Simulation summary

Ga4AlP2As3 in R3m, -1.5% biaxial strain in the (0001) plane by SevenNet-l3i5 (machine-learned potential) (remark: without LO-TO splitting) -> ω_max(Γ) 401 cm^-1
Ga₂AgAsTe₂ in I4̄m2 by r2SCAN meta-GGA (remark: without LO-TO splitting) -> ω_max(Γ) 248 cm^-1
AgRu in Pm3̄m by DFT (PBEsol) (remark: without LO-TO splitting) -> ω_max(Γ) 228 cm^-1
SrNa₂GeBr₆ in R3, in the unit cell of Na₂SrSnBr₆ by HSE06 hybrid DFT (remark: without LO-TO splitting) -> ω_max(Γ) 160 cm^-1
Pb₂CdS₃ in Immm by MACE-MPA-0 (machine-learned potential) (remark: without LO-TO splitting) -> ω_max(Γ) 217 cm^-1
GaIn₃ScN₅ in R3m, under biaxial strain of -2.25% in the (0001) plane by r2SCAN meta-GGA (remark: without LO-TO splitting) -> ω_max(Γ) 709 cm^-1
Ir₂LaP₂ in I4/mmm, P = 6 GPa by CHGNet 0.3.0 (machine-learned potential) (remark: doubtful: it relaxed to a cell whose proportions differ from the given one's by over 8%; without LO-TO splitting) -> ω_max(Γ) 343 cm^-1
Cu₂NiSc₃ in Cmmm, P = 4 GPa by CHGNet 0.3.0 (machine-learned potential) (remark: without LO-TO splitting) -> ω_max(Γ) 179 cm^-1
ZnCdBe₂Se₄ in P3m1 by r2SCAN meta-GGA (remark: without LO-TO splitting) -> ω_max(Γ) 542 cm^-1
GaNiAuBa in R3m by MACE-MPA-0 (machine-learned potential) (remark: without LO-TO splitting) -> ω_max(Γ) 175 cm^-1
cubic calcium zirconium hexafluoride in Fm3̄m, (001) biaxial strain, ε∥ = +2.4%, ε⊥ = 0 by DFT (PBEsol) (remark: without LO-TO splitting) -> ω_max(Γ) 593 cm^-1 [experiment: unstrained CaZrF6 (Fm-3m): highest zone-centre phonon 637 cm⁻¹ (powder, 295 K, micro-Raman)]
SrPb2Bi in P4/mmm by DFT (PBEsol) (remark: without LO-TO splitting) -> ω_max(Γ) 126 cm^-1
CuPdSr₂N in P4/mmm by DFT (PBEsol) (remark: without LO-TO splitting) -> ω_max(Γ) 689 cm^-1
niobium(IV) sulfide (NbS₂) in R3̄m, under biaxial strain of -0.5% in the (0001) plane by rVV10 (remark: without LO-TO splitting) -> ω_max(Γ) 380 cm^-1 [experiment: unstrained NbS2 (3-layer polytype, R3m): highest zone-centre phonon 450 cm⁻¹ (Raman spectroscopy)]
Pd₂ZrLuSb₂ in P3̄m1, in the unit cell of LaZrPd₂Sb₂ by MACE-MPA-0 (machine-learned potential) (remark: without LO-TO splitting) -> ω_max(Γ) 158 cm^-1
scandium(III) fluoride (ScF₃) in Pm3̄m by DFT-LDA (remark: without LO-TO splitting) -> ω_max(Γ) 488 cm^-1 [experiment: highest zone-centre phonon 520 cm⁻¹ (powder, infrared absorption band)]